| crystal | symmetry | functional | atomic volume [Å^3/atom] | experiment |
|---|---|---|---|---|
| Rh5Ni4 | I4/mmm | PET-OMat-S (machine-learned potential) | 12.7 | - |
| In2PBi | I-42d | LDA | 30.1 | - |
| Rb₂PdO₂ | Immm, #71 | r2SCAN | 17.9 | - |
| Ta₂Co | I4/mcm, #140 | r2SCAN | 15.3 | volume = 15.49 Å³/atom (diffraction) |
| BeZnCd₄Te₆ | Cm, #8 | PBEsol | 30.5 | - |
| Y₂BiTe | R3̄m, #166 | r2SCAN | 30.5 | - |
| Hf₂ZrIrAu₂Al₃ | Amm2, #38 | r2SCAN+SOC | 17.8 | - |
| Sc₄InAl | P6̄m2, #187 | r2SCAN | 22.2 | - |
| BaGaGe | P6̄m2, #187 | HISS+SOC | 27.5 | - |
| Ba2In2O5 | C2/m | r2SCAN | 17.2 | Ba2In2O5 (Ima2): volume = 16.97 Å³/atom (diffraction) |
| TiIrRh2 | P4/mmm | optPBE-vdW | 14.5 | - |
| Hf3TiNb2CoSb2 | Amm2 | HSE06 | 18.9 | - |
| Nb2W2Mo | Fmm2 | r2SCAN+rVV10 | 16.5 | - |
| Y2Au2Bi | P4/mbm | r2SCAN+D3(BJ) | 24.0 | - |
| Fe₂Pt₆Ni | Fmmm, #69 | PBEsol | 13.9 | - |
| Ag₂Cr₂TiSe₆ | P3̄1m, #162 | MACE-MPA-0 (machine-learned potential) | 21.4 | - |